Simulation summary

SevenNet-l3i5 (machine-learned potential) run on 1T-palladium disulfide (remark: doubtful: it includes the strain energy of another functional's geometry) finished: heat of formation = -0.16 eV atom⁻¹; vs experiment: PdS2 (Pbca): formation enthalpy -78.21 kJ/mol (298 K, experimental value quoted from the compilation of Kubaschewski et al.)
DFT (PBEsol) run on CaInSeS [R3m, #160] finished: V/N = 23.9 Å³/atom
HSE06 hybrid DFT run on Ba2BiBr [R-3m, #166] finished: V/N = 43.9 Å³/atom
MACE-MPA-0+D3(BJ) (machine-learned potential) run on InGaAl4Bi4P2 [Cm, #8] finished: V/N = 28.4 Å³/atom
r²SCAN-L run on FeCoAl2 [P4/mmm, #123] finished: mean density of states in a window of roughly ±0.2 eV centred on EF = 0.721 states/eV per atom, mean Fermi velocity ⟨vF⟩ = 2.821 10⁵ m/s, spin polarization near the Fermi level = -65.44 %, highest spin magnetic moment among all atomic sites = 0.607 Bohr magnetons
DFT (PBEsol) run on CsCl-type cobalt monosilicide [Pm-3m, #221], (001) plane strained biaxially by -3% finished: total magnetic moment per atom = 0.23 μB/atom
r2SCAN meta-GGA run on Cd5S2Se3 [I4/mmm, #139] (remark: doubtful: the gap is so narrow that the bands may be crossed or inverted) finished: calculated lowest direct band-gap energy E_dir = 1.049 eV
DFT (PBEsol) run on Cu2ZnGa2S5 [Cm, #8] finished: calculated density = 4.420 g/cm3, mean distance to the closest neighbouring atom = 2.265 Å, lattice parameter a = 19.40 Å, lattice constant b = 3.732 Å, c = 5.311 Å, β angle of the conventional unit cell = 105.8 deg